Computed values

Q: What does r2SCAN give for MnFeB3 [Cmcm]?
A: The density is 6.04 g/cm³, the energy above competing phases is 31 meV/atom, the cohesive energy is 5.58 eV/atom and the states at Fermi level is 0.25 per eV per atom.

Q: What does the study of a defect (r2SCAN, against HSE06's band edges, with one trapped carrier's self-interaction removed) give for a Be interstitial (Be_i) in ordered Ga0.5Al1.5O3 [R-3]?
A: The defect's formation energy in mid-gap, under the growth that favours it is 2.69 eV and the interstitial's formation energy in mid-gap, from its element is -0.04 eV.

Task: estimate the r2SCAN+rVV10 result for InGa2AlO6 (indium gallium aluminum oxide) [C2/c].
Answer: formation energy -2.35 eV per atom

Q: What does r2SCAN give for the (210) surface of Mg-Au compound Mg2Au [Pnma]?
A: The surface energy is 0.87 J/m².

Task: estimate the r2SCAN+rVV10 result for wolframite-type zinc tungstate.
Answer: formation energy -2.19 eV per atom
Experimentally, it has a formation enthalpy of -1235 kJ/mol, or -2.134 eV/atom (298 K).

Q: What does r2SCAN give for LiMgPdSn-type VFeCoSi?
A: The volume is 11.1 Å³ per atom.

Task: estimate the r2SCAN+rVV10 result for MgTe2O5 [Pbcn].
Answer: bulk modulus 69 GPa

Q: What does r2SCAN give for the (112) surface of Ca-Cu-Sn compound CaCuSn3 [I4mm]?
A: The surface energy is 0.43 J/m².

Task: estimate the r2SCAN result for In2AlN3 (indium aluminum nitride) [Cmc21].
Answer: bulk modulus 161 GPa

Task: estimate the r2SCAN+rVV10 result for NaInTe2 (sodium indium telluride) [Ibam].
Answer: volume 30.9 Å³ per atom
Experiment gives NaInTe2 (I4/mcm) a volume of 31.53 Å³/atom (diffraction).

Task: estimate the r2SCAN result for the Hf-Ni-Sn compound HfNi15Sn4 [P4/mmm].
Answer: bulk modulus 189 GPa

Task: estimate the an estimate of Ce³⁺'s light (r2SCAN+U ΔSCF and a learned potential's force constants, scaled to measurement) result for LiSrMgGaS4 [I-4].
Answer: estimated energy of Ce³⁺'s 5d-4f emission 3.04 eV